formula  symmetry  theory  result  observed
Y3Ga11  Immm, orthorhombic  DFT-r2SCAN  volume per atom 18.9 Å^3/atom  -
Cd2ZnTe2Se  Cmc21  derived from AMSET without the carriers' screening of phonons (r2SCAN's bands fitted to HSE06's, with spin-orbit coupling), and from the phonons' Boltzmann equation (r2SCAN+rVV10)  dimensionless figure of merit at 600 K, optimised over electron concentration, with the phonon thermal conductivity scaled from 300 K 0.164  -
TbMg  Fd-3m, cubic  DFT-r2SCAN  volume per atom 27.6 Å^3/atom  TbMg (Pm-3m): volume 27.35 Å³/atom (diffraction)
BaAuZn2Ge  I4mm, tetragonal  DFT-r2SCAN  volume per atom 22.0 Å^3/atom  -